DFT results

* ordered Ba0.5Ca0.5F2 in R-3m, (11-20) surface, t_film = 4.1 Å: PBE0@PBE ionization potential 9.0 eV
* copper tin nitride Cu4SnN4 in P-43m, point defect C_N, x_C = 12.5%: PBE density of states within about 0.4 eV of the Fermi level 0.709 states/eV per atom
* hafnium vanadium carbide Hf2VC3 in Immm: r2SCAN density of states within about 0.4 eV of the Fermi level 0.320 states/eV per atom
* TlGaSeTe in P4/mbm, (100) surface, t_film = 4.2 Å: PBE mean distance to the nearest neighbour 2.723 Å, distance between the film's outermost nuclei 2.735 Å, shortest distance between two atoms 2.464 Å
* tin selenide SnSe, slab model of the (001) surface, about 12 Å thick, with sulfur in place of the outermost selenium: LDA electron affinity 4.0 eV
* ordered Ga1.5Al0.5O3 in Cm, point defect Al_Ga^{0} (site 1 of 3), 30-site supercell: PBEsol calculated widest gap near the Fermi level 2.345 eV, calculated gap between filled and empty levels 2.345 eV [experiment: Ga1.5Al0.5O3 (alloy, monoclinic beta, C2/m): band gap 5.15 eV (film, XPS energy loss onset)]
* calcium germanide CaGe, slab model of the (001) surface, about 8 Å thick, with scandium in place of the outermost calcium: LDA (remark: doubtful) density of states within about 0.2 eV of the Fermi level 0.430 states/eV per atom
* ordered Mg0.5Cd0.25Zn0.25O in P4/mmm, point defect Cd_Zn^{0}, relative to the pure elements, supercell of 32 atoms: SevenNet-0 (machine-learned potential) formation energy 0.6 eV
* Ag in Fm-3m, Mg substituting for Ag, 1 in 27: PBE (remark: doubtful) density of states within about 0.4 eV of the Fermi level 0.305 states/eV per atom
* La4CrWO12 in Amm2: r2SCANh calculated band gap 3.4 eV
* ordered PdSi0.5Ge0.5 in P21, (001) surface, t_film = 10.7 Å: PBE density of states within about 0.2 eV of the Fermi level 0.291 states/eV per atom
* lithium iron phosphide LiFeP in P4/nmm, point defect Cu_Fe, 1/8 substitution: PBEsol substitution energy 0.8 eV
* orthorhombic GeSe, freestanding sheet, number of layers: 1: LDA electron affinity 3.7 eV [experiment: GeSe (Pnma): electron affinity 4.27 eV (ionisation energy less the band gap)]
* double perovskite Ba2YTaO6 in Fm-3m, (110) surface, t_film = 8.9 Å: MACE-MPA-0 (machine-learned potential) surface energy 1.3 J/m²
* ordered AlAs0.5Sb0.5 in P3m1, (11-20) surface, t_film = 6.3 Å: PBEsol ionization potential 5.1 eV
* RuCu2Al6 in P-3m1, (10-10) surface, 3.5 Å film: PBE surface energy 1.4 J/m²